Simulation summary

Q: What does GGA-PBE give for monoclinic Hf5N7Nb2 in C2/m, monoclinic?
A: The cell volume per atom is 12 Å^3/atom.

Q: What does GGA-PBE give for Ta2SnTiO8 in I-42m?
A: The cell volume per atom is 12 Å^3/atom.

Q: What does GGA-PBEsol give for monoclinic Al2As5B2In4Sb3 in C2, monoclinic?
A: The cell volume per atom is 25 Å^3/atom.

Task: estimate the GGA-PBEsol result for trigonal CMoSiW in P3m1, trigonal (+1% biaxial strain in the (0001) plane).
Answer: cell volume per atom 13 Å^3/atom

Q: What does GGA-PBEsol give for rhombohedral AlGa4InP6 in R3, rhombohedral?
A: The cell volume per atom is 21 Å^3/atom.

Task: estimate the LDA result for rhombohedral ordered Hf0.4Zr0.6O2 in R-3m, rhombohedral (at 4 GPa).
Answer: cell volume per atom 10 Å^3/atom

Task: estimate the GGA-PBEsol result for cubic AlLaO6PbTi in F-43m, cubic.
Answer: cell volume per atom 11 Å^3/atom

Task: estimate the GGA-PBE result for VMnNiSi in F-43m (at 16 GPa).
Answer: cell volume per atom 11 Å^3/atom

Task: estimate the PBE+D3(BJ) result for trigonal S3TaTeTi in P3m1, trigonal.
Answer: cell volume per atom 20 Å^3/atom

Q: What does GGA-PBEsol give for triclinic CrN3Sr2 in P-1, triclinic?
A: The cell volume per atom is 15 Å^3/atom.
When it is measured, the volume is 15.60 Å³/atom (173 K, diffraction).

Task: estimate the GGA-PBE result for rhombohedral CNNbTa in R3m, rhombohedral.
Answer: cell volume per atom 11 Å^3/atom

Task: estimate the GGA-PBEsol result for trigonal CdS3Se3Sn3Zn2 in P31m, trigonal.
Answer: cell volume per atom 28 Å^3/atom